Computed values

In the lab, ZnO (phase not stated) at ambient pressure shows a band gap of 3.44 eV (1.6 K). At the DFT (r2SCAN) level, rock salt ZnO (at p = 12 GPa) shows a calculated bandgap energy of 1.9 eV.

At the r2SCAN+rVV10 level, double perovskite Cs₂NaYCl₆ shows a calculated bandgap energy of 5.6 eV.

As measured, unstrained Si (4-layer polytype, P63/mmc) has a band gap of 1.2 eV (optical transmission). At the DFT-PBE level, hexagonal diamond Si (strained +2.25% in shear between [1-100] and [11-20]) shows a calculated bandgap energy of 0.2 eV.

As measured, ScCuO2 (3-layer polytype, R-3m) at ambient pressure has an optical gap of 3.88 eV (powder, UV-vis absorption spectra). According to GLLB-SC, delafossite ScCuO₂ [No. 166] (at p = 5 GPa) has a calculated bandgap energy of 4.5 eV.

When NaI (Fm-3m) is measured, the band gap is 5.9 eV. At the GW (G0W0 from PBEsol) level, NaI [Fm-3m] shows a calculated bandgap energy of 5.7 eV.

When unstrained GeTe (R3m) is measured, the optical gap is 0.8 eV (crystalline, approximate absorption edge, probably Burstein-shifted above the true gap). According to HSE06@PBE, α-GeTe [R3m] (-0.8% biaxial strain in the (0001) plane) has a calculated bandgap energy of 0.7 eV.

According to hybrid DFT (HSE06), tetragonal InAl₂As₃ [No. 119] has a calculated bandgap energy of 1.9 eV.

At the HSE06+D3(BJ) level, trigonal BeZnSeTe [No. 156] ((0001) in-plane biaxial strain of -1.5%) shows a calculated bandgap energy of 2.5 eV.

At the DFT (r2SCAN) level, tetragonal TiSiC₂ [No. 115] ((110) in-plane biaxial strain of -3%, no out-of-plane cell relaxation) shows a calculated bandgap energy of 0.5 eV.

According to WC, half-Heusler TiCoSb ((001) in-plane biaxial strain of +1.2%) has a calculated bandgap energy of 1.0 eV.

In the lab, SiC (β (cubic, diamond-type), F-43m) at ambient pressure shows a band gap of 2.2 eV. According to DFT (LDA), 3C-SiC (at p = 6 GPa) has a calculated bandgap energy of 1.3 eV.

At the PW91 level, tetragonal HfTiNbN₃ [No. 107] shows a calculated bandgap energy of 0.0 eV.